Calculated properties

TaCrC (P3m1), -0.75% biaxial strain in the (11-20) plane / PET-OMat-S (machine-learned potential) (remark: without LO-TO splitting) / top zone-centre optical mode 665 cm⁻¹
Ba2NF (R-3m) / DFT-LDA / cell volume per atom 21.6 Å^3/atom
strontium selenate (SrSeO4) (I41/a), -1.5% isotropic strain within the (001) plane / r²SCAN / cell volume per atom 13.7 Å^3/atom; vs measured: unstrained SrSeO4 (P21/c): volume 14.52 Å³/atom (diffraction)
LaInCN2O2 (P3m1) / GGA-PBEsol / min. optical phonon freq. at Γ (imag. as negative) 83.16 cm⁻¹ / orientationally averaged electronic relative permittivity εr,∞ 4.870 / isotropically averaged refractive index n(λ → ∞) 2.207 / Δn (ne − no) 0.363
CuIn3N2S2 (P-4m2) / GGA-PBEsol / formation enthalpy -0.22 eV atom⁻¹
Sc2InGaN4 (P3m1), +0.8% uniaxial strain along [0001] / GW (G0W0@r2SCAN) / calculated minimum direct band gap 2.454 eV
B2AsSb (R3m) / GGA-PBEsol / cell volume per atom 15.8 Å^3/atom
AgCuCo2O4 (P-6m2) / HSE (remark: doubtful) / reciprocal of the direction-averaged inverse hole effective mass 7.203 m_e
zinc-blende gallium antimonide, P = 3 GPa / vdW-DF3-opt2 (remark: without LO-TO splitting) / top zone-centre optical mode 231 cm⁻¹; vs measured: GaSb (F-43m): highest zone-centre phonon 226 cm⁻¹ (by Raman scattering, on a bulk sample)
Zr2TiSn (P4/mmm) / r2SCAN+D3(BJ)-ATM / calculated energy gap 0.00 eV
CdZn2SeTe2 (P2), +1.2% strain applied along the [010] axis / SCAN+rVV10 / strain energy 0.352 meV atom⁻¹ / longitudinal stress in uniaxial tension (+) or compression (−) 0.809 GPa
Cu2Zn4AlSi (P-6m2), keeping the Pt2Zn4AlSi lattice / r²SCAN / DOS near EF (about ±0.2 eV) 0.285 states/eV per atom
Ga4AlN4As (I-4m2) / MACE-MPA-0 (machine-learned potential) (remark: doubtful: it relaxed to a cell whose proportions differ from the given one's by over 8%; without LO-TO splitting) / top zone-centre optical mode 638 cm⁻¹
niobium (Nb) (Im-3m), +2% isotropic strain within the (001) plane / GFN1-xTB (tight binding) / cell volume per atom 19.4 Å^3/atom; vs measured: unstrained Nb (Im-3m): volume 17.98 Å³/atom (diffraction)
V3Al (Pm-3n) / BEEF-vdW / calculated energy gap 0.00 eV; vs measured: band gap 0 eV (A15, a metal, no gap)
Mo3TeS8 (R-3m) / vdW-DF-cx / net spin moment 0.13 μB per atom
ordered BiSbS0.5Se0.5Te2 (Cm) / rVV10 (remark: doubtful: the gap is so narrow that the bands may be inverted) / reciprocal of the direction-averaged inverse hole effective mass 0.139 m_e
Au2SiS3 (Cc) / r²SCAN / static dielectric constant κ 9.4
Sr2AlAsO6 (Fm-3m), +1% strain applied along the [111] axis / r2SCAN+D3(BJ)-ATM / min. optical phonon freq. at Γ (imag. as negative) 125.4 cm⁻¹ / orientationally averaged electronic relative permittivity εr,∞ 3.804 / isotropically averaged refractive index n(λ → ∞) 1.950 / Δn (ne − no) 0.004
TmBi2O4Br (P4/mmm) / MACE-MPA-0 (machine-learned potential) / cell volume per atom 17.5 Å^3/atom; vs measured: volume 16.95 Å³/atom (diffraction)
NaLi2MoF6 (R-3), +1.5% strain applied along the [0001] axis / LC-ωPBE / largest on-site spin moment 2.036 Bohr magnetons / strain energy 0.716 meV atom⁻¹ / longitudinal stress in uniaxial tension (+) or compression (−) 1.265 GPa
rock-salt SrO (Fm-3m) / PET-OMat-S (machine-learned potential) / cell volume per atom 17.6 Å^3/atom; vs measured: volume 17.18 Å³/atom (diffraction)
SnSi2Ge3 (P3m1), -0.5% isotropic strain within the (0001) plane / GGA-PBEsol / DOS near EF (about ±0.2 eV) 0.100 states/eV per atom / strain energy 0.679 meV atom⁻¹ / mean in-plane normal stress in the tension-positive convention -0.759 GPa
Rh2NiAl (P4/mmm) / PBEsol+SOC / calculated energy gap 0.00 eV